{"formula": "ScNbO4", "sg": "C2/m", "case": "(110) surface, 11.1 Å film", "xc": "r2SCAN", "calculated smallest direct gap [eV]": 3.994, "expt.": "ScNbO4 (P2/c): optical gap 4.8 eV (from a fit with excitons, not a Tauc plot, at room temperature, by diffuse reflectance, on a powder)"}
{"formula": "Sn2OFBr(110) surface", "sg": "Cmme, #67", "case": "5.1 Å slab", "xc": "HSE06", "calculated smallest direct gap [eV]": 3.450}
{"formula": "Sn2Si5(100) surface", "sg": "C2/m, #12", "case": "16.4 Å thick hydrogen-passivated film", "xc": "HSE06", "calculated smallest direct gap [eV]": 0.882, "surface energy relative to the bulk and H2 molecules [J/m²]": 0.354}
{"formula": "Bi3SbSe6", "sg": "P21/m", "case": "(010) surface, 6.1 Å film", "xc": "r2SCAN", "remark": "doubtful: the cells may differ in a second way, such as a distortion that only some of them made, so their differences needn't come from the stated change", "calculated smallest direct gap [eV]": 1.288}
{"formula": "Rb2ZrCl4Br2(101) surface", "sg": "I4/m, #87", "case": "17.9 Å slab", "xc": "r2SCAN", "calculated smallest direct gap [eV]": 3.666, "expt.": "bulk Rb2ZrCl4Br2 (alloy, Fm-3m): optical gap 3.78 eV (optical band gap)"}
{"formula": "Pb2SnS3", "case": "(100) film, ~8 Å thick ({110} of the parent cubic lattice)", "xc": "HSE06", "calculated smallest direct gap [eV]": 1.736}
{"formula": "SrAuSbSe3(010) surface", "sg": "P2_1/m, #11", "case": "8.0 Å slab", "xc": "HSE06", "calculated smallest direct gap [eV]": 1.677}
{"formula": "TaTe4I", "sg": "P-1, #2", "case": "sheet, 2-layer-thick film", "xc": "HSE06+D3", "calculated smallest direct gap [eV]": 0.992}
{"formula": "CaHOF(100) surface", "sg": "Pmn2_1, #31", "case": "10.6 Å slab", "xc": "LDA", "calculated smallest direct gap [eV]": 4.149}
{"formula": "NbCoTe2", "sg": "P3m1, #156", "case": "sheet, 2-layer-thick film", "xc": "HSE03", "remark": "doubtful: the run may have ended in a false, metastable or unconverged electronic or spin state", "calculated smallest direct gap [eV]": 0.291}
{"formula": "BaCuAs(001) surface", "sg": "P2_13, #198", "case": "6.6 Å slab", "xc": "HSE06", "calculated smallest direct gap [eV]": 1.726}
{"formula": "Al2CO(110) surface", "sg": "I-42d, #122", "case": "7.8 Å slab", "xc": "rVV10", "calculated smallest direct gap [eV]": 1.141}
{"formula": "alpha-CuAlBr4", "xc": "HSE12", "calculated smallest direct gap [eV]": 4.554, "expt.": "optical gap 4.39 eV (powder, diffuse reflectance onset)"}
{"formula": "Ba2YTaO6", "sg": "I4/m, #87", "xc": "HSE06", "calculated smallest direct gap [eV]": 5.121, "expt.": "Ba2YTaO6 (Fm-3m): band gap 4.6 eV (powder, diffuse reflectance)"}
{"formula": "GaAlSb2", "sg": "Pmn21", "case": "(100) surface, 17.3 Å film", "xc": "MS1", "calculated smallest direct gap [eV]": 1.193}
{"formula": "ordered In0.5Ga0.5S", "sg": "Cm, #8", "case": "sheet, 2-layer-thick film", "xc": "mBEEF", "calculated smallest direct gap [eV]": 2.655}
{"formula": "CsLiPbSe2(001) surface", "sg": "C2/m, #12", "case": "9.8 Å slab", "xc": "r²SCAN+rVV10", "calculated smallest direct gap [eV]": 1.961}
{"formula": "Cu2ZrS3", "sg": "P2_1/m, #11", "xc": "LDA", "calculated smallest direct gap [eV]": 0.613}
{"formula": "CsBH4", "case": "(001) film, film thickness ~14 Å, plane indexed on the ordered lattice", "xc": "BLYP", "calculated smallest direct gap [eV]": 5.733}
{"formula": "Si2Se", "sg": "Cmcm, #63", "case": "sheet, 3-layer-thick film", "xc": "HSEsol", "calculated smallest direct gap [eV]": 0.490}
{"formula": "Sr3BeN2O", "sg": "P4/mmm", "case": "(110) surface, 7.9 Å film", "xc": "HISS", "calculated smallest direct gap [eV]": 2.160}
{"formula": "HfZrS2Se2", "sg": "P2_1/m, #11", "case": "sheet, 4-layer-thick film", "xc": "HSE06+D3", "calculated smallest direct gap [eV]": 1.450}
{"formula": "Cd3ZnS2Se2(010) surface", "sg": "Amm2, #38", "case": "5.3 Å slab", "xc": "HSE06", "calculated smallest direct gap [eV]": 2.342}
{"formula": "CaI2", "sg": "R-3m, #166", "xc": "PBEsol+D3(BJ)", "calculated smallest direct gap [eV]": 4.143}
{"formula": "Ba2HgO2Br2(010) surface", "sg": "C2/m, #12", "case": "4.2 Å slab", "xc": "HISS+SOC", "calculated smallest direct gap [eV]": 5.507}
{"formula": "Ga2AlB2P5(010) surface", "sg": "Cm, #8", "case": "3.5 Å slab", "xc": "HSE06", "calculated smallest direct gap [eV]": 2.496}
{"formula": "B5As3Sb2(100) surface", "sg": "C2, #5", "case": "15.7 Å slab", "xc": "HSE06", "calculated smallest direct gap [eV]": 0.901}
{"formula": "Ga3As2Sb", "sg": "Cmc21", "xc": "HSE06", "calculated smallest direct gap [eV]": 0.749}
{"formula": "Ga2AlAsSe3", "sg": "Cm", "xc": "HSE06", "calculated smallest direct gap [eV]": 1.347}
{"formula": "MoTe2", "sg": "P-6m2, #187", "xc": "HSE06", "calculated smallest direct gap [eV]": 1.371, "hole mass (harmonic mean over directions) [m_e]": 1.546, "expt.": "MoTe2 (P63/mmc): smallest direct gap 1.03 eV (room-temperature photoluminescence)"}
{"formula": "InGa4NAs4(010) surface", "sg": "Cm, #8", "case": "3.9 Å slab", "xc": "HSE06", "calculated smallest direct gap [eV]": 2.606}
{"formula": "Fr2Na3Br5(100) surface", "sg": "C2/m, #12", "case": "13.2 Å slab", "xc": "HSE06", "calculated smallest direct gap [eV]": 4.672}